DFT results

* Li2V4O11 (C2/m): GGA-PBE calculated density 3.291 g/cm3, mean nearest-neighbour distance 1.738 angstrom, lattice constant a 15.15 angstrom, lattice parameter b 3.486 angstrom, c-axis lattice parameter 9.158 angstrom, β (conventional cell) 124.8 degrees
* tausonite (SrTiO3), -0.5% uniaxial deformation along [001]: GGA-PBEsol calculated density 5.167 g/cm3, mean nearest-neighbour distance 2.105 angstrom, shortest Sr nearest-neighbour distance 2.750 angstrom, maximum first-shell bond length around strontium 2.758 angstrom, average transverse strain 0.117 % [lab value: unstrained SrTiO3 (Pm-3m): density = 5118 kg/m³ (single crystal)]
* Li2CoSnS4 (Fmm2): GGA-PBEsol calculated density 3.254 g/cm3, mean nearest-neighbour distance 2.306 angstrom, lattice constant a 7.567 angstrom, lattice parameter b 7.570 angstrom, c-axis lattice parameter 11.39 angstrom, average distance from the Li site to its 4 nearest neighbors 2.405 angstrom [lab value: Li2CoSnS4 (monoclinic, Pc): density = 3.139 g/cm³ (calculated from X-ray cell)]
* Ta3VC2 (P6_3/mmc): GGA-PBEsol calculated density 13.20 g/cm3, mean nearest-neighbour distance 2.285 angstrom, lattice constant a 3.073 angstrom, c-axis lattice parameter 19.01 angstrom, average distance from the V site to its 12 nearest neighbors 2.943 angstrom
* cristobalite-type BAsO4: GGA-PBE calculated density 3.458 g/cm3, mean nearest-neighbour distance 1.519 angstrom, lattice constant a 4.577 angstrom, c-axis lattice parameter 6.862 angstrom, average distance from the B site to its 4 nearest neighbors 1.480 angstrom [lab value: density = 3.64 g/cm³ (tetragonal, 298 K), a = 4.467, c = 6.79 Å (tetragonal)]
* MgGe2SnO5 (P3m1): r²SCAN+rVV10 calculated density 4.599 g/cm3, mean nearest-neighbour distance 2.006 angstrom, lattice constant a 3.169 angstrom, average distance from the Sn site to its 6 nearest neighbors 2.085 angstrom
* Ge5Sn7 (P3m1): GGA-PBE calculated density 5.290 g/cm3, mean nearest-neighbour distance 2.677 angstrom, lattice constant a 4.437 angstrom, c-axis lattice parameter 21.98 angstrom, average distance from the Sn site to its 4 nearest neighbors 2.781 angstrom
* bismuthinite (Bi2S3): GGA-PBE calculated density 6.418 g/cm3, mean nearest-neighbour distance 2.667 angstrom, lattice constant a 11.84 angstrom, lattice parameter b 4.018 angstrom, c-axis lattice parameter 11.18 angstrom, S-site bond distance averaged over the first neighbor shell 2.858 angstrom [lab value: density = 6.82 g/cm³, a = 11.345, b = 3.994, c = 11.193 Å (diffraction, on the paper's own axes)]
* LaPd2As2 (I4/mmm): GGA-PBE calculated density 8.367 g/cm3, mean nearest-neighbour distance 2.710 angstrom, lattice constant a 4.347 angstrom, c-axis lattice parameter 10.53 angstrom, average distance from the La site to its 16 nearest neighbors 3.371 angstrom
* AgNi5Sn2 (Pm): LDA calculated density 10.25 g/cm3, mean nearest-neighbour distance 2.555 angstrom, lattice constant a 4.599 angstrom, lattice parameter b 4.250 angstrom, c-axis lattice parameter 5.294 angstrom, β (conventional cell) 90.01 degrees
* HfSiCSn (P3m1): rVV10 calculated density 7.629 g/cm3, mean nearest-neighbour distance 2.289 angstrom, lattice constant a 3.250 angstrom, c-axis lattice parameter 24.07 angstrom, Hf-site bond distance averaged over the first neighbor shell 2.831 angstrom
* NaH6SeO6F (R3): GGA-PBE calculated density 2.692 g/cm3, mean nearest-neighbour distance 1.186 angstrom, lattice constant a 6.028 angstrom, c-axis lattice parameter 13.11 angstrom, average distance from the Se site to its 6 nearest neighbors 1.824 angstrom
* PbSc2ZrO6 (P2_1/c): GGA-PBEsol calculated density 5.500 g/cm3, mean nearest-neighbour distance 2.022 angstrom, lattice constant a 10.38 angstrom, lattice parameter b 5.156 angstrom, c-axis lattice parameter 5.509 angstrom, β (conventional cell) 97.41 degrees
* MgO (Fm-3m): GGA-PBE calculated density 3.479 g/cm3, mean nearest-neighbour distance 2.127 angstrom, lattice constant a 4.253 angstrom, average distance from the Mg site to its 6 nearest neighbors 2.127 angstrom [lab value: density = 3.58 g/cm³ (magnesia), a = 4.216 Å (rock salt, powder, 298 K, X-ray diffraction)]
* TaNiSi2 (I4/mmm): GGA-PBEsol calculated density 9.228 g/cm3, mean nearest-neighbour distance 2.572 angstrom, lattice constant a 3.637 angstrom, c-axis lattice parameter 8.049 angstrom, average distance from the Si site to its 12 nearest neighbors 2.665 angstrom
* Al2CO (F-43m): PBE+D3(BJ) calculated density 2.960 g/cm3, mean nearest-neighbour distance 1.900 angstrom, lattice constant a 9.028 angstrom [lab value: Al2CO (wurtzite, P63mc): density = 3.09 g/cm³ (X-ray density)]
* HfPtVTe6 (P3m1): PBE+D3(BJ) calculated density 8.478 g/cm3, mean nearest-neighbour distance 2.754 angstrom, lattice constant a 3.899 angstrom, c-axis lattice parameter 17.71 angstrom, average distance from the Pt site to its 6 nearest neighbors 2.665 angstrom
* SiZr2NbO8 (P-4m2): GGA-PBEsol calculated density 5.705 g/cm3, mean nearest-neighbour distance 1.975 angstrom, lattice constant a 3.476 angstrom, c-axis lattice parameter 10.39 angstrom, average distance from the Si site to its 4 nearest neighbors 1.916 angstrom
* GaB3N2As2 (Pmm2): rVV10 calculated density 3.954 g/cm3, mean nearest-neighbour distance 1.644 angstrom, lattice constant a 3.177 angstrom, lattice parameter b 6.696 angstrom, c-axis lattice parameter 5.528 angstrom, average distance from the Ga site to its 2 nearest neighbors 1.820 angstrom
* Sr2GaAsN4 (P4mm): GGA-PBEsol calculated density 5.550 g/cm3, mean nearest-neighbour distance 2.049 angstrom, lattice constant a 3.811 angstrom, c-axis lattice parameter 7.744 angstrom, As-site bond distance averaged over the first neighbor shell 1.772 angstrom
* Hf3Ta2Se8Te2 (P3m1): PBE+D3(BJ) calculated density 8.360 g/cm3, mean nearest-neighbour distance 2.664 angstrom, lattice constant a 3.628 angstrom, c-axis lattice parameter 31.09 angstrom, average distance from the Ta site to its 6 nearest neighbors 2.628 angstrom
* ZnCuOS (Pmmm): GGA-PBE calculated density 4.952 g/cm3, mean nearest-neighbour distance 2.135 angstrom, lattice constant a 3.384 angstrom, lattice parameter b 3.650 angstrom, c-axis lattice parameter 4.804 angstrom, average distance from the Zn site to its 8 nearest neighbors 2.713 angstrom
* CuY2SnS6 (P-6m2): GGA-PBE calculated density 3.840 g/cm3, mean nearest-neighbour distance 2.484 angstrom, lattice constant a 4.429 angstrom, c-axis lattice parameter 14.07 angstrom, average distance from the Cu site to its 5 nearest neighbors 2.413 angstrom
* Pb2HfSnO6 (P4mm): GGA-PBEsol calculated density 9.662 g/cm3, mean nearest-neighbour distance 2.138 angstrom, lattice constant a 4.105 angstrom, c-axis lattice parameter 8.237 angstrom, average distance from the Hf site to its 6 nearest neighbors 2.065 angstrom